Simulation summary

Within r2SCAN+rVV10, tetragonal intermetallic In2Ga in I4/mcm is found to have a net magnetic moment μ of 0.00 μB per atom.

Within r²SCAN, TlV2Cl8 in P-1 (element: Tl) is found to have a minimum frequency of the Γ-point optical and cell-doubling zone-boundary phonons (r2SCAN) of -17 cm⁻¹.

double perovskite Ba2NiMoO6 was studied in r2SCAN+U, where its maximum local magnetic moment equals 1.72 μ_B, its magnetisation μ_0M equals 0.00 T and its FM stabilisation energy against the most favourable competing order equals -14 meV per magnetic atom. When it is measured, the ordered moment is 2.04 μB (for Ni, neutron powder diffraction).

tetragonal samarium nickel phosphide SmNi4P2 in P42/mnm was studied in r²SCAN, where its volume equals 13.0 Å^3/atom. In the lab, SmNi4P2 (Pnnm) shows a volume of 13.60 Å³/atom (diffraction).

Within r²SCAN, L10 CrPt is found to have an intermediate-to-maximum principal plasma frequency ratio of 0.96, a flat-surface solar absorptance of 40 %, a luminous transmittance in daylight (10 nm film) of 13 %, a plasmonic figure of merit −ε′/ε″ at 300 nm of 0.58, a reflectivity at 300 nm of 60 % and a ΔR between polarizations at 300 nm of 3 points.

Within Meep, on r2SCAN, Ta2GaC MAX phase is found to have an extinction ratio of the wire grid at 365 nm of 37.3 dB and an optical transmission through the wire-grid polarizer (WGP) at 365 nm of 64 %.

defect chalcopyrite ZnGa2S4 in I-4 was studied in strained cells' levels (r2SCAN, without spin-orbit coupling), where its DP constant for holes equals 1.4 eV.

Within r²SCAN, HfPd15Pb4 in P4/mmm is found to have a volume of 16.7 Å^3/atom.

monoclinic Sr2GeO4 in P21/c was studied in r²SCAN, where its volume equals 14.9 Å^3/atom.

Within r²SCAN, Li5Ga6 in Cmmm is found to have a theoretical density of 4.21 g cm⁻³, an E_hull (compound itself excluded from the hull) of 79 meV per atom, an E_coh of 2.55 eV/atom and a DOS at E_F of 0.23 per eV per atom.

Within HSE, triclinic CdZn3Au2Ga2S8 in P1 is found to have a BTE-calculated a-axis lattice thermal conductivity κ_L at T = 300 K at the HSE06 level of 0.41 W/(m·K), a HSE06 phonon thermal conductivity in the b direction at 300 K from Boltzmann transport theory of 0.35 W/(m·K), a lattice thermal conductivity along the c axis at 300 K (BTE, HSE06) of 0.41 W/(m·K), a MFP below which phonons contribute 50% of κ_lat at 300 K (HSE06, BTE) of 2.0 nm, an average lattice thermal conductivity without isotope scattering at 300 K from the Boltzmann transport equation using HSE06 of 0.39 W/(m·K) and a four-phonon scattering rate normalized to the total rate for heat-carrying phonons at 300 K (BTE at the HSE06 level) of 24.7 %.

Within r²SCAN, monoclinic tantalum vanadium oxide Ta3VO8 in Cm is found to have a formation energy per atom of -2.86 eV/atom.